Computed values

formula & space group & case & theory & result & experiment \\
\hline
Mg2TaN3 (magnesium tantalum nitride) & C2/m, #12 & - & r2SCAN & mean atomic volume 10.4 Å³/atom & - \\
C6O2F4 (102) & P2_1/c, #14 & - & r2SCAN+rVV10 & surface energy per unit area 0.15 J m⁻² & - \\
InZnGeAs3 & C222_1, #20 & - & r2SCAN & E_f -0.26 eV/atom & - \\
Y7Zr8TaN16 & P-1 & - & r2SCAN & modulus of elasticity in shear 155 GPa; Young's modulus 377 GPa & - \\
BiMg8Sc15O32 (bismuth magnesium scandium oxide) & R-3m, #166 & spin-restricted & r2SCAN0 & mean atomic volume 12.0 Å³/atom & - \\
KLiSi2O5 & P21 & - & r2SCAN+rVV10 & mean atomic volume 12.8 Å³/atom & volume = 12.99 Å³/atom (150 K, diffraction) \\
ilmenite-type LiAsO3 & R-3 & - & r2SCAN & mean atomic volume 9.5 Å³/atom & volume = 9.48 Å³/atom (diffraction) \\
calcite-type InBO3 & R-3c, #167 & - & r2SCAN, Reuss's bound at 300 K & r2SCAN Reuss-averaged bulk modulus at room temperature 161.1 GPa & bulk modulus = 158 GPa (synchrotron powder XRD in a diamond anvil cell at room temperature) \\